DFT results

Task: estimate the DFT (r2SCAN) result for ZnTc3WTaHf2 (P4mm, no. 99).
Answer: formation enthalpy -0.37 eV per atom

Q: What does a photovoltaic cell's simulation (drift-diffusion from r²SCAN+rVV10 and HSE06, with an input set by hand) give for TeS2 (Ama2, no. 40) (light: 520, lifetime: 1, gap: HSE06, bands: semilocal, shift: -0.32) (remark: with an input set by hand)?
A: The power conversion efficiency under 520 nm laser illumination is 48.6 %, the Voc under 520 nm laser irradiation is 1.44 V, the short-circuit current per unit incident power under 520 nm laser illumination is 394 mA/W and the fill factor (FF) under a 520 nm laser is 86 %.

Q: What does r²SCAN+U+rVV10 give for Fe2O3 (Pna21)?
A: The formation enthalpy is -1.68 eV per atom.
As measured, it has a formation enthalpy of -797.9 kJ/mol (acid solution calorimetry).

Q: What does DFT (r2SCAN) give for AlScCa3Sb4 (R3c, no. 161) (NSP calculation)?
A: The crystallographic density Dx is 4.26 g cm⁻³ and the E_coh per atom is 3.66 eV per atom.

Q: What does r²SCAN+rVV10 give for BiAuRb2 (Cmcm, no. 63)?
A: The bulk modulus B0 is 17 GPa.

Q: What does r²SCAN+U give for V2NiO5 (P-1, no. 2) (remark: the magnetic order is undecided)?
A: The largest local moment is 1.69 Bohr magnetons, the Js is 0.00 T and the energy by which FM order is favored over the best competing order is -7 meV per magnetic atom.

Task: estimate the PET-MAD, harmonic, on a structure that the potential relaxed and DFT didn't result for CuInAlTe4 (C2221).
Answer: frequency of the softest zone-centre optic mode with a machine-learning interatomic potential (negative when imaginary) 7 cm^-1, highest zone-centre mode wavenumber from an ML force field neglecting LO/TO splitting 343 cm^-1, phonon ω_min over cell-doubling q (ML potential, < 0 if imaginary) -2 cm^-1 and highest phonon frequency from a machine-learned interatomic potential 343 cm^-1

Q: What does DFT (r2SCAN) give for a (120)-oriented Co2CrVSi2 surface (Pmn2_1, no. 31)?
A: The surface energy γ is 2.36 J/m2.

Q: What does r²SCAN+U give for Mg9CuO10 (C2/m, no. 12)?
A: The volume is 9.3 Å³ per atom.

Task: estimate the r²SCAN+U result for CuSiO3 (C2/c, no. 15).
Answer: G 70 GPa and modulus of elasticity in tension 185 GPa

Task: estimate the r²SCAN+rVV10 result for AgAsSe3 (C2, no. 5).
Answer: magnetic moment 0.00 Bohr magnetons per atom

Q: What does DFT (r2SCAN) give for ZrMn2Fe6 (I41/amd)?
A: The volume is 13.6 Å³ per atom.